When orthorhombic Ta2ZnSi (space group Pmmm, #47) (with the lattice vectors of Ta2ZnGe) is calculated with PBE (remark: without LO-TO splitting), the highest zone-center phonon is 287 cm⁻¹. When monoclinic GeSi11 (space group C2, #5) is calculated with PET-OMAD-S (machine-learned potential), the elastic Debye temperature is 530.8 K. We ran PBEsol on rhombohedral Co2PF (space group R-3m, #166) (at 4 GPa) and found that its density of states within about 0.2 eV of the Fermi level is 0.669 states/eV per atom and its mean Fermi velocity is 2.781 10⁵ m/s. We ran LDA on galena (PbS) (space group Fm-3m, #225) (at 3 GPa) and found that its volume is 23.5 Å³ per atom. Measurements on PbS (Fm-3m) at ambient pressure find a volume of 25.91 Å³/atom (150 K, diffraction). When tetragonal WSi2 (space group I4/mmm, #139) ([110] axis strained uniaxially by +2.4%) is calculated with LAK, the density of states within about 0.2 eV of the Fermi level is 0.067 states/eV per atom. When rhombohedral TaCu (space group R-3m, #166) is calculated with ADP (force field) (remark: doubtful: it relaxed to a cell whose proportions differ from the given one's by over 8%), the volume is 16.0 Å³ per atom. We ran r2SCAN on orthorhombic YSc5N6 (space group Pmmm, #47) (biaxially strained by -1% in the (001) plane) and found that its energy relative to the unstrained cell is 3.807 meV/atom and its mean in-plane stress, positive in tension is -4.801 GPa. We ran r2SCAN on rutile MoO2 (space group P4_2/mnm, #136) and found that its volume is 11.5 Å³ per atom. Measurements on it find a volume of 11.02 Å³/atom (diffraction). We ran SevenNet-l3i5 (machine-learned potential) on monoclinic ScInSi2O7 (space group C2, #5) (+2% biaxial strain parallel to (010), zero out-of-plane strain) and found that its energy relative to the unstrained cell is 10.33 meV/atom and its mean in-plane stress, positive in tension is 6.516 GPa. When tetragonal NiRh4Al5 (space group P4/m, #83) is calculated with PET-OMat-S (machine-learned potential), the shear modulus (Hill average) is 42.07 GPa, the Young's modulus (Hill average) is 117.1 GPa, the elastic constant C11 is 271.3 GPa, the elastic constant C12 is 130.4 GPa, the elastic constant C13 is 139.2 GPa and the elastic constant C33 is 263.2 GPa. When cubic MgO (space group F-43m, #216) (with the lattice vectors of ZnO) is calculated with PBEsol+U, the bulk modulus is 120 GPa. In experiments on unstrained MgO (Fm-3m), the bulk modulus is 162.8 GPa (298 K, isothermal). When monoclinic MoSnS3Se (space group Pm, #6) is calculated with PBEsol, the theoretical band gap is 0.00 eV. When In2PAs (space group P-4m2) is calculated with GFN1-xTB (tight binding), the volume is 27.2 Å³ per atom. When MgCr2O4 (space group I41/amd) (+3% biaxial strain in the (001) plane, other dimensions held) is calculated with PBEsol, the theoretical smallest direct gap is 1.310 eV. Measurements on MgCr2O4 (Fd-3m) find an optical gap of 1.95 eV (nanostructure, diffuse reflectance). We ran PBEsol on monoclinic GaAl3PAs3 (space group Pm, #6) (with the lattice vectors of InAl3PAs3) and found that its theoretical smallest direct gap is 1.045 eV. We ran r2SCAN on antipolar orthorhombic ZrO2 and found that its theoretical smallest direct gap is 4.149 eV. Measurements on ZrO2 (monoclinic, P21/c) find a smallest direct gap of 5.3 eV (electron energy loss spectroscopy).